Calculated properties

In experiments on CdSe (P63mc), the volume is 28.05 Å³/atom (diffraction). PET-MAD-S 1.6 (machine-learned potential) gives zinc-blende CdSe [F-43m] an atomic volume of 28.9 Å3/atom.

rigid-ion Morse (force field) predicts that Cu2ZnSnO4 [P-3m1] (at 8 GPa) has an atomic volume of 12.4 Å3/atom.

PBE+D3(BJ) gives ordered W0.75Mo0.25SeTe [Pmm2] an atomic volume of 22.1 Å3/atom.

DFT (PBEsol) predicts that ordered CsGeCl1.5Br1.5 [P4mm] has an atomic volume of 31.5 Å3/atom.